With r²SCAN+rVV10, we obtain for Mg2Si [Fm-3m] a magnetic moment of 0.0 μB per atom.

With r²SCAN, we obtain for a neutral N monovacancy (V$_{\mathrm{N}}$) in rhombohedral CaThN$_2$ [R-3m] a change of the net moment by a vacancy of 0.00 μB.

Calculations on KTb2CuS4 [Cmcm] with r²SCAN yield a formation energy of -1.9 eV per atom.

Calculations on the (221) surface plane of tetragonal LaPt$_2$Zn$_4$ [P4$_2$/mnm] with r²SCAN yield a surface energy of 1.2 J/m².

With DFT-LDA, we obtain for the (221) surface plane of monoclinic Y$_8$C$_3$O$_2$ [C2/m] a work function of 2.9 eV.

Calculations on MgGeSb2 [I-42d] with r²SCAN+rVV10 yield a bulk modulus of 46 GPa.

With r²SCAN+rVV10, we obtain for pyrophyllite dehydroxylate (Al$_2$Si$_4$O$_{11}$) a lowest optical vibration at Γ of 79 cm⁻¹ and a highest vibration at Γ, with the longitudinal shift of 1253 cm⁻¹.

Calculations on the (111) surface plane of orthorhombic SrIr$_2$B$_2$ [Fddd] with r²SCAN yield a surface energy of 1.3 J/m².

Calculations on tetragonal PuNi$_2$Si$_2$ [I4/mmm] with r²SCAN yield a formation energy of -0.7 eV per atom.

Calculations on Sc5Sn3 [P63/mcm] with r²SCAN+rVV10 yield a shear modulus of 58 GPa and a Young's modulus of 139 GPa.

Calculations on the (111) surface plane of orthorhombic MnFe$_6$Co$_5$ [Cmmm] with r²SCAN yield a work function of 4.1 eV.

Calculations on scheelite GdVO$_4$ with r²SCAN+U yield a magnetic moment of 0.0 μB per atom.

Calculations on orthorhombic CsNdCdTe$_3$ [Cmcm] with r²SCAN+rVV10 yield a shear modulus of 13 GPa and a Young's modulus of 32 GPa.

With r²SCAN+rVV10, we obtain for tetragonal CdBe$_4$Te$_5$ [I-4m2] a formation energy of -0.4 eV per atom.

Calculations on the (10-11) surface of Na3MoCl6 [P-31c] with r²SCAN+rVV10 yield a surface energy of 0.3 J/m².

Experimentally, Bi2OS2 (P4/nmm) has a band gap of 0.99 eV (tetragonal layered, CeOBiS2 type, powder, diffuse reflectance). Calculations on tetragonal Bi$_2$OS$_2$ [P4/nmm] (start: r²SCAN) with GW (G0W0@r²SCAN) yield a calculated band gap of 1.4 eV.

Calculations on orthorhombic Zn$_2$AlO$_2$N [Cmc2$_1$] with r²SCAN+rVV10 yield a Young's modulus of 174 GPa.

With DFT-LDA, we obtain for monoclinic Y$_2$O$_2$(O$_2$) [C2/m] (compare: mixture) a calculated band gap in LDA of 3.74 eV.

Calculations on Cu2GeTeS2 [Imm2] with r²SCAN+rVV10 yield a density of 5.27 g/cm³, an energy above competing phases of 25 meV/atom and a cohesive energy of 3.79 eV/atom.

With r²SCAN, we obtain for orthorhombic Dy$_2$FeCo$_2$ [Immm] (remark: 4f levels left out) a calculated band gap of 0.0 eV.

With r²SCAN, we obtain for the (111) surface plane of cubic CuRh$_2$Te$_4$ [Fd-3m] a surface energy of 0.7 J/m².

With r²SCAN, we obtain for monoclinic Ca$_2$PtIrO$_6$ [C2/m] a formation energy of -1.9 eV per atom.

Calculations on monoclinic MgHg$_2$Te$_3$ [Cc] with G0W0 with spin-orbit coupling yield a calculated band gap of 1.0 eV.

With r²SCAN, we obtain for the (210) surface plane of CsCl-type RhIn (remark: on (210), nearest to In and Rh) an energy of H2O's fragments side by side in r2SCAN of -0.59 eV.

With an optimally tuned hybrid (PBE-based), we obtain for HgZn2Te3 [Cc] a tuned share of exact exchange at short range of 29.8 % and a spread of the Wannier function that it's tuned on of 4.04 Å².

Calculations on the F interstitial (F$_{\mathrm{i}}$) in monoclinic Sc$_6$N$_5$ [C2/m] with r²SCAN yield a binding energy of one added F atom of 5.86 eV, a volume that one added F atom takes up of 0.1 Å³ and a change of the cell's net moment with one F atom added of 0.00 μB.

With r²SCAN, we obtain for the (310) surface of La2Ru3Ga9 [Cmcm] a work function of 3.6 eV.

Calculations on SmPd5As [P4/mmm, No. 123] with r²SCAN yield a shear modulus of 43 GPa and a Young's modulus of 117 GPa.

Calculations on the (011) surface plane of orthorhombic Hf$_4$GaC$_2$ [Cmcm] with r²SCAN yield a surface energy of 2.3 J/m².

With r²SCAN, we obtain for the H interstitial (H$_{\mathrm{i}}$) in orthorhombic LaCo$_2$Ga$_5$ [Immm] a binding energy of one added H atom of 0.09 eV, a volume that one added H atom takes up of 2.7 Å³ and a change of the cell's net moment with one H atom added of 0.00 μB.

With r²SCAN, we obtain for tetragonal Co$_4$Pd$_5$ [I4/mmm] a shear modulus of 71 GPa and a Young's modulus of 190 GPa.

Calculations on the (110) surface plane of tetragonal AgMg$_2$GaS$_4$ [I-42m] with r²SCAN+rVV10 yield a surface energy of 0.7 J/m².